First-principles data

Q: What does LDA give for beta-cobalt (-2% uniaxial strain along [001])?
A: The electronic density of states near the Fermi level (within about 0.2 eV) is 1.338 states/eV per atom, the Fermi velocity averaged over the Fermi surface is 3.315 10⁵ m/s, the DOS spin polarization near EF is -45.15 %, the maximum spin magnetic moment on a single atom is 1.478 Bohr magnetons, the strain energy per atom is 2.907 meV atom⁻¹ and the uniaxial tensile stress (negative in compression) is -4.196 GPa.
As measured, Co (cubic close-packed (fcc), nanocrystalline, Fm-3m) has an ordered moment of 1.8 μB (film, 21.6 nm, for Co, 300 K, SQUID magnetometry).

Q: What does LDA give for TaNb9 (space group No. 123) (remark: doubtful: the k-mesh, or the interpolation on it, may be too coarse)?
A: The electronic density of states near the Fermi level (within about 0.2 eV) is 1.586 states/eV per atom.

Task: estimate the HSEsol+SOC result for Ti6RuBi (space group No. 200) (at 6 GPa).
Answer: electronic density of states near the Fermi level (within about 0.2 eV) 0.617 states/eV per atom

Task: estimate the v2-sregTM result for Ti4InSiN2 (space group P-6m2).
Answer: electronic density of states near the Fermi level (within about 0.2 eV) 0.523 states/eV per atom

Task: estimate the TASK result for In2CuMnS4 (space group No. 38).
Answer: electronic density of states near the Fermi level (within about 0.2 eV) 0.312 states/eV per atom, DOS spin polarization near EF -74.49 % and maximum spin magnetic moment on a single atom 4.249 Bohr magnetons

Q: What does PBEsol give for WC-type tungsten mononitride (+6.75% shear strain between [0001] and [1-100])?
A: The electronic density of states near the Fermi level (within about 0.2 eV) is 0.528 states/eV per atom, the Fermi velocity averaged over the Fermi surface is 6.547 10⁵ m/s, the strain energy per atom is 16.51 meV atom⁻¹ and the shear stress component is 7.409 GPa.

Task: estimate the HSE06 result for Ir7Sn (space group No. 225) (+2.4% uniaxial strain along [110]).
Answer: electronic density of states near the Fermi level (within about 0.2 eV) 0.515 states/eV per atom

Q: What does HSE06 give for ScV2 (space group No. 191) (+2% biaxial strain in the (0001) plane)?
A: The electronic density of states near the Fermi level (within about 0.2 eV) is 0.557 states/eV per atom, the Fermi velocity averaged over the Fermi surface is 4.168 10⁵ m/s and the mean biaxial stress (tension positive) is 5.535 GPa.

Q: What does rev-vdW-DF2 give for Zr3Te2 (space group No. 139) (-1.5% biaxial strain in the (001) plane)?
A: The electronic density of states near the Fermi level (within about 0.2 eV) is 0.618 states/eV per atom, the strain energy per atom is 6.895 meV atom⁻¹ and the mean biaxial stress (tension positive) is -2.889 GPa.

Task: estimate the optB86b-vdW result for Mn4CoPtNi4 (space group No. 83) (remark: not the ground state).
Answer: electronic density of states near the Fermi level (within about 0.2 eV) 1.031 states/eV per atom, DOS spin polarization near EF 31.31 % and maximum spin magnetic moment on a single atom 2.965 Bohr magnetons

Q: What does BLYP give for Zr2VSb (space group No. 123)?
A: The electronic density of states near the Fermi level (within about 0.2 eV) is 0.788 states/eV per atom and the Fermi velocity averaged over the Fermi surface is 3.022 10⁵ m/s.

Q: What does r2SCAN give for ZrNb3N4 (space group No. 221)?
A: The electronic density of states near the Fermi level (within about 0.2 eV) is 0.467 states/eV per atom.

Task: estimate the AM05+SOC result for TiCo2Ga (space group Fm-3m).
Answer: electronic density of states near the Fermi level (within about 0.2 eV) 0.569 states/eV per atom, maximum spin magnetic moment on a single atom 0.546 Bohr magnetons and highest atom-resolved orbital moment mL in absolute value 0.015 Bohr magnetons

Task: estimate the rev-vdW-DF2 result for lanthanum antimonide (LaSb) (space group No. 221) (on the lattice of LaAs).
Answer: electronic density of states near the Fermi level (within about 0.2 eV) 0.904 states/eV per atom and Fermi velocity averaged over the Fermi surface 3.765 10⁵ m/s

Q: What does optPBE-vdW give for Mo2Cr3Fe (space group No. 166) (on the lattice of Nb2Cr3Fe)?
A: The electronic density of states near the Fermi level (within about 0.2 eV) is 1.504 states/eV per atom, the DOS spin polarization near EF is -4.96 % and the maximum spin magnetic moment on a single atom is 0.818 Bohr magnetons.

Q: What does r2SCAN give for V6NiGa (space group Pm-3)?
A: The electronic density of states near the Fermi level (within about 0.2 eV) is 1.123 states/eV per atom, the DOS spin polarization near EF is 34.34 % and the maximum spin magnetic moment on a single atom is 0.361 Bohr magnetons.

Q: What does LDA give for SrLiZnAs2 (space group No. 119) (on the lattice of SrPdZnAs2)?
A: The electronic density of states near the Fermi level (within about 0.2 eV) is 0.393 states/eV per atom.

Task: estimate the MS2 result for Ge2Ga2Te5 (space group P-3m1).
Answer: electronic density of states near the Fermi level (within about 0.2 eV) 0.341 states/eV per atom

Task: estimate the LDA result for CaTiIrAl (space group No. 129) (-1% biaxial strain in the (110) plane) (remark: doubtful: the average over energy may be far from the value at the Fermi level itself, and can even change the other way).
Answer: electronic density of states near the Fermi level (within about 0.2 eV) 0.341 states/eV per atom

Q: What does r2SCAN+rVV10 give for PtWS4 (space group No. 12)?
A: The electronic density of states near the Fermi level (within about 0.2 eV) is 0.439 states/eV per atom.

Task: estimate the r2SCAN result for HfZr2CoNi2Al3 (space group No. 38) (-1% biaxial strain in the (001) plane).
Answer: electronic density of states near the Fermi level (within about 0.2 eV) 0.611 states/eV per atom, strain energy per atom 2.359 meV atom⁻¹ and mean biaxial stress (tension positive) -2.345 GPa

Q: What does r2SCAN give for Zr2InN (space group P63/mmc) (+0.5% uniaxial strain along [0001])?
A: The electronic density of states near the Fermi level (within about 0.2 eV) is 0.405 states/eV per atom, the strain energy per atom is 0.253 meV atom⁻¹ and the uniaxial tensile stress (negative in compression) is 0.867 GPa.

Task: estimate the PBEsol result for Ca2TaO3 (space group No. 71) (at 8 GPa).
Answer: electronic density of states near the Fermi level (within about 0.2 eV) 0.357 states/eV per atom

Task: estimate the PBEsol result for In2SnGeTe4 (space group No. 10).
Answer: electronic density of states near the Fermi level (within about 0.2 eV) 0.427 states/eV per atom